Simulation summary

WTiSiGe (space group Pmm2, #25), Ta substitutional on W, on 1 of 8 sublattice sites by PBEsol => substitution energy E_sub -0.5 eV
Bi6Sb2Se7S5, free-standing 2D crystal by HSE06@PBE (remark: doubtful) => electron affinity 4.9 eV
Ga2AlN3 (space group P3m1, #156) by HSE06@PBE => theoretical direct band gap 3.631 eV; vs observed: Ga2AlN3 (alloy, P63mc): band gap = 4.09 eV (film, photoluminescence peak)
orthorhombic BaH2, (010) face, 10.3-Å-thick slab by r2SCAN => theoretical bandgap energy 3.2 eV
LuAuGe (space group P6_3mc, #186), (11-20) face, 4.3-Å-thick slab by r2SCAN (remark: doubtful: it includes the strain energy of another functional's geometry) => surface energy σ 1.3 J m⁻²
δ-Pd2Al3 by r2SCAN => N(E) within ~0.2 eV of EF 0.219 states/eV per atom
Mg6AlSn (space group P-6m2, #187), In substitutional on Mg (site 2 of 2), on 1 of 18 sublattice sites by PBE => lattice parameter a 6.259 Å, c 5.147 Å, average of the 12 shortest interatomic distances from the doping site 3.166 Å, per-atom volume change ΔV/V0 0.775 %
MgO (space group Fm-3m), neutral H interstitial, 54-atom cell by PBEsol => theoretical largest spacing between adjacent energy levels near the Fermi level 2.196 eV, theoretical energy separation between the highest filled and lowest empty states 0.860 eV; vs observed: undoped MgO (Fm-3m): band gap = 7.8 eV (direct)
Hf3AlC (space group Cmcm, #63) by r2SCAN => theoretical density 11.08 g/cm3, average nearest-neighbor distance 2.391 Å, lattice parameter a 3.343 Å, unit cell dimension b 11.46 Å, c 8.989 Å, mean interatomic distance between carbon and its 6 nearest neighbouring atoms 2.272 Å
NaIO2F2 (space group Cmcm, #63), Pb substitutional on Na, on 1 of 4 sublattice sites by r2SCAN (remark: doubtful) => substitution energy E_sub 3.4 eV
fcc Ir (space group Fm-3m, #225), neutral monovacancy, 27-atom host supercell by PBEsol (remark: doubtful: the k-mesh, or the interpolation on it, may be too coarse) => N(E) within ~0.4 eV of EF 0.990 states/eV per atom
ZrTiWSi6 (space group P2, #3), neutral vacant Zr site, 36-atom host supercell by r2SCAN => N(E) within ~0.4 eV of EF 0.318 states/eV per atom
Na2TaNbO6 (space group R3) by PBE => electron effective mass m* 0.71 m₀
GaAl4As5 (space group Imm2), neutral Ga interstitial, 30-atom cell, from the pure elements by PET-OMat-S (machine-learned potential) => formation energy E_f 2.4 eV
CuSnO2 (space group P4mm, #99), free-standing 2D crystal, 3-layer stack by LDA (remark: doubtful) => cleavage energy Ecl 0.3 J m⁻²
MgSiAs2 (space group P3m1), (11-20) surface, 8.0 Å film by PBEsol => surface energy σ 0.3 J m⁻²